Simulation summary

As measured, TiNiO3 (R-3) has a volume of 10.08 Å³/atom (diffraction). We ran r²SCAN+U on LiNbO3-type TiNiO3 and found that its volume is 10 Å³/atom. We ran r²SCAN+U on orthorhombic strontium cobalt titanium oxide (SrCoTi2O6) (No. 31) and found that its calculated band gap Eg is 2.2 eV. When K14Cu12O13 (Pm-3m) is calculated with r²SCAN+U, the volume is 21 Å³/atom. When the (0001) facet of trigonal Al2PSe (No. 164) is calculated with r²SCAN+rVV10, the VBM depth below vacuum is 5.0 eV. When rhombohedral Sn5Bi6 intermetallic (No. 166) is calculated with r2SCAN meta-GGA, the enthalpy of formation is 0.1 eV/atom. We ran Boltzmann equation in r²SCAN+rVV10 on tetragonal thallium indium gallium telluride (Tl2InGaTe4) (No. 125) and found that its r2SCAN BTE coherent share of κ_lat at 300 K is 18.98 %, its max-to-min anisotropy ratio of the phonon thermal conductivity at 300 K from r²SCAN BTE calculations is 3.07, its minimum principal component of κph(300 K) from the BTE at the r²SCAN level is 0.25 W m⁻¹ K⁻¹, its average relative linewidth ⟨Γ/ω⟩ at 300 K from the r2SCAN phonon Boltzmann equation is 6.54 % and its average lattice thermal conductivity at 300 K from the Boltzmann transport equation with r2SCAN is 0.43 W m⁻¹ K⁻¹. We ran Eliashberg theory (on r²SCAN's linear response, with PBEsol's spin-orbit correction) on hexagonal Ta4W3 intermetallic (No. 191) (spin-orbit: if heavy) and found that its coherence length ξ of the defect-free superconductor from r2SCAN, with any correction for spin-orbit interaction is 92 nm, its r2SCAN pairing gap variation over the Fermi surface, with spin-orbit correction if any is 48 % and its λ⟨ω²⟩ (r2SCAN, with any SOC correction) is 173 meV². When orthorhombic BiSnPS (No. 31) is calculated with r²SCAN+rVV10, the volume is 26 Å³/atom. When triclinic Ti7AlLa4Ba4O21N3 (No. 1) is calculated with Meep, on r²SCAN with the gap of HSE06, the wire-grid polarizer extinction ratio at 193 nm is 47.5 dB and the wire-grid transmittance T at λ = 193 nm is 28 %. We ran r2SCAN meta-GGA on La9Al5S21 (R3) (remark: without LO-TO splitting) and found that its ω_max(Γ) is 487 cm⁻¹. When monoclinic sodium magnesium aluminum arsenide (Na4MgAlAs3) (No. 14) is calculated with HSE06 hybrid DFT, the calculated band gap Eg is 1.8 eV. We ran phonons alone in r²SCAN, at 300 K on orthorhombic titanium copper silicide (TiCu4Si) (No. 63) (spin-orbit: if heavy) and found that its ρph(300 K) from r2SCAN with any SOC correction is 11.08 μΩ-cm and its r2SCAN electron mean free path at 300 K, including any spin-orbit correction is 13.5 nm. We ran Boltzmann equation in r²SCAN+U on Cu2Ti3O8 (C2/m) (remark: without scattering by spins) and found that its ratio of the largest to the smallest principal lattice thermal conductivity at 300 K in r2SCAN with a Hubbard U correction is 1.5, its lattice thermal conductivity along the least conductive direction at 300 K (r2SCAN+U) is 2.98 W m⁻¹ K⁻¹ and its directionally averaged κL at 300 K (BTE, r2SCAN+U) is 3.77 W m⁻¹ K⁻¹. We ran DD-RSH-CAM with spin-orbit coupling on monoclinic WV2SnSrO11 (No. 9) and found that its calculated band gap Eg is 6.0 eV. We ran HSEsol on cubic iridium boride (IrB) (No. 216) and found that its volume is 13 Å³/atom. We ran r²SCAN+DMFT at 600 K with a fixed double counting on CoGa (P-31m) and found that its resistivity change with the assumed scattering rate scaled by 0.1 is 36 % and its electronic thermal conductivity κe in the paramagnetic state at 600 K from DMFT is 14.9 W m⁻¹ K⁻¹.